DFT (r2SCAN) gives Pt2SbTe2 (P63/mmc) an atomic volume of 24 Å³ per atom.

r2SCAN+rVV10 gives proustite Ag3AsS3 an atomic volume of 21 Å³ per atom. Experiment gives it a volume of 20.85 Å³/atom (63 K, diffraction).